First-principles data

Crystal	Space group	System	Theory	Remark	Result	measured
InAl$_{3}$P$_{3}$Bi	P3m1	at 4.5 GPa	GGA-PBEsol	without LO-TO splitting	highest Γ-point phonon frequency 460 cm^-1	-
Sr$_{2}$Pt$_{2}$In intermetallic	Immm	-	rev-vdW-DF2	-	ΔE$_{f}$ -0.77 eV per atom	-
Zr$_{3}$PtGa$_{5}$ intermetallic	P$\bar{6}$2m	-	r²SCAN	-	mean atomic volume 17.4 Å3/atom	-
potassium tantalum fluoride (KTaF$_{6}$)	R$\bar{3}$m	-	PET-MAD-S 1.6+D3(BJ) (machine-learned potential)	-	mean atomic volume 15.0 Å3/atom	-
ordered Mg$_{0.2}$Cd$_{0.8}$S$_{0.4}$Se$_{0.6}$	Imm2	-	HSE	-	calculated minimum vertical band gap 1.970 eV	-
Ba$_{2}$RhPd intermetallic	R3m	+0.75% uniaxial strain along [1-100]	r²SCAN	-	mean atomic volume 38.1 Å3/atom	-
SnSi3	P-4m2	at 2 GPa	HSE12	-	calculated bandgap energy 0.90 eV	-
zirconium tin oxide (Zr$_{3}$SnO$_{8}$)	Cm	-	optPBE-vdW	-	mean atomic volume 15.1 Å3/atom	-
zirconium molybdenum silicide (Zr$_{3}$MoSi$_{2}$)	Fmm2	-	MACE-MPA-0 (machine-learned potential)	-	mean atomic volume 17.8 Å3/atom	-
platinum zinc gallium germanide (Pt$_{4}$ZnGa$_{3}$Ge$_{4}$)	P$\bar{4}$3m	-	HSE	-	mean atomic volume 17.7 Å3/atom	-
cesium potassium copper arsenide (CsK$_{2}$Cu$_{3}$As$_{2}$)	R$\bar{3}$m	at 2 GPa	PBEsol+D3	-	mean atomic volume 22.7 Å3/atom	-
titanium phosphide (Ti$_{3}$P$_{4}$)	Pnma	-	r²SCAN	-	calculated bandgap energy 0.00 eV	-
strontium aluminum gallium telluride (SrAlGaTe$_{4}$)	I222	-	GGA-PBEsol	-	effective mass of electrons 0.23 m0	-
CaIrRuGe2	I-4m2	-	GGA-PBEsol	-	DOS near E$_{F}$ (about ±0.2 eV) 0.497 states/eV per atom	-
scandium rhodium silicide (ScRh$_{2}$Si$_{2}$)	I4/mmm	-	r²SCAN	-	room-temperature resistivity 18.1 micro-ohm cm	-
TaMo2Pt	P42/mmc	-	GGA-PBEsol	-	lowest zone-center optical phonon frequency (negative if imaginary) 40.71 cm^-1	-
yttrium zirconium phosphide (Y$_{2}$ZrP$_{3}$)	I4/mmm	-	BEEF-vdW	-	ΔE$_{f}$ -1.53 eV per atom	-
indium telluride (InTe)	P$\bar{3}$m1	-	HSEsol	-	calculated bandgap energy 0.67 eV	InTe (I4/mcm): band gap 0.22 eV (polycrystal, optical absorption)
LaCuIn$_{3}$ intermetallic	Fmm2	-	PET-MAD-S 1.6 (machine-learned potential)	-	mean atomic volume 23.5 Å3/atom	-
HfTa$_{4}$ intermetallic	C2/m	-	MACE-MPA-0 (machine-learned potential)	-	bulk modulus B$_{0}$ 166 GPa	-
ordered In$_{0.125}$Ga$_{0.375}$Al$_{0.5}$N	P3m1	-	GGA-PBEsol	-	ΔE$_{f}$ -0.91 eV per atom	-
barium yttrium oxide (BaY$_{2}$O$_{4}$)	Fd$\bar{3}$m	-	HSE	-	mean atomic volume 17.5 Å3/atom	-
platinum nickel silicide (PtNiSi)	P4/nmm	-	r²SCAN	-	ρλ along the c-axis 35.71 10⁻¹⁶ Ω m²	-
Ir$_{3}$Ga$_{2}$Al intermetallic	P4/mmm	+1.5% biaxial strain in the (001) plane, other dimensions held	SevenNet-0 (machine-learned potential)	-	elastic strain energy 8.463 meV per atom; average in-plane stress (tensile positive) 6.115 GPa	-